DFT results

Nb4B2SnGe in No. 187 by PET-MAD-S 1.6 (machine-learned potential) -> bulk modulus 159 GPa
AlP in P42/mnm, +3% uniaxial strain along [001], other dimensions held by r²SCAN -> mean distance to the nearest neighbour 2.389 Å, shortest distance from P to its first shell of neighbours 2.389 Å, longest distance from P to its first shell of neighbours 2.401 Å
Cd3HgZn3Se7 in No. 160 by r²SCAN -> computed band gap 0.59 eV
IrPS in No. 31 by HSE06 -> computed band gap 1.96 eV
BaAuPb3 in No. 107 by HSE06 -> density of states within about 0.2 eV of the Fermi level 0.336 states/eV per atom
CdIn2SnO6 in No. 148 by PET-MAD-S 1.6 (machine-learned potential) -> lowest optical phonon at the zone centre (negative if imaginary) 96.02 cm⁻¹, mean lattice thermal conductivity at 300 K 6.648 W/(m K), lattice thermal conductivity across the c axis at 300 K 7.192 W/(m K), lattice thermal conductivity along the c axis at 300 K 5.559 W/(m K), mean lattice thermal conductivity at 300 K with a single isotope of each element 6.683 W/(m K)
Y2Fe4SnSi3 in Amm2 by r²SCAN -> density 5.940 g/cm³, mean distance to the nearest neighbour 2.539 Å, lattice constant a 5.631 Å, lattice constant b 5.603 Å, lattice constant c 10.71 Å, mean distance from the Fe site to its 6 nearest neighbours 2.472 Å
YSbO4 in No. 65 by LDA -> transverse speed of sound in a polycrystal 3.682 km/s, elastic Debye temperature 524.1 K
Hf2SnTiO8 in No. 35 by HSE06 -> computed smallest direct gap 4.036 eV
LaRh2ZnIn2 in Cccm by PBEsol (remark: doubtful) -> density of states within about 0.4 eV of the Fermi level 0.665 states/eV per atom
BaZrO3 (barium zirconium oxide) in No. 140, -1.5% biaxial strain in the (001) plane by PBEsol -> volume 14.3 Å³/atom; vs lab value: unstrained BaZrO3 (Pm-3m): volume 14.73 Å³/atom (diffraction)
TiVC in I-42d by PET-MAD-S 1.6 (machine-learned potential) -> bulk modulus 209 GPa
RbNaMgO2 in No. 15, -1.5% biaxial strain in the (001) plane by r²SCAN -> static permittivity 10.0
Sb2S5 (antimonic sulfide) in No. 15 by r2SCAN+D3(BJ)-ATM (remark: doubtful: the gap is so narrow that the bands may be inverted) -> mean electron mass 0.15 m_e
Ga5AlP4Sb2 in No. 25 by HSE06 (remark: without LO-TO splitting) -> top optical phonon 417 cm-1
ZrNiCdAl in P-6m2 by SevenNet-0 (machine-learned potential) -> shear modulus (Hill average) 22.67 GPa, Young's modulus (Hill average) 63.10 GPa, elastic constant C11 140.2 GPa, elastic constant C12 110.6 GPa, elastic constant C13 73.04 GPa, elastic constant C33 108.9 GPa
AgAlGeSe2S2 in No. 5 by PBEsol -> mean electron mass 0.22 m_e
wurtzite beryllium monoxide in No. 186 by HISS -> computed band gap 10.85 eV; vs lab value: band gap 10.6 eV (wurtzite)
RbNa2OCl in No. 127 by RS-DDH -> computed band gap 3.76 eV
Pd3ZnO6 in No. 65 by r²SCAN -> volume 11.0 Å³/atom
TaGeSi in I4mm by BEEF-vdW -> energy of formation -0.22 eV/atom
rock-salt hafnium(III) nitride, -2.4% uniaxial strain along [111] by PBEsol -> density of states within about 0.2 eV of the Fermi level 0.286 states/eV per atom, mean Fermi velocity 11.17 10⁵ m/s, energy relative to the unstrained cell 7.326 meV/atom, uniaxial stress, positive in tension -8.392 GPa
CsRbCaCl4 in No. 107 by AM05 -> computed smallest direct gap 5.163 eV
BaZnO2 in Cmcm by r²SCAN -> density 6.291 g/cm³, mean distance to the nearest neighbour 2.172 Å, lattice constant a 3.478 Å, lattice constant b 11.99 Å, lattice constant c 5.945 Å, mean distance from Ba to its 7 nearest neighbours 2.806 Å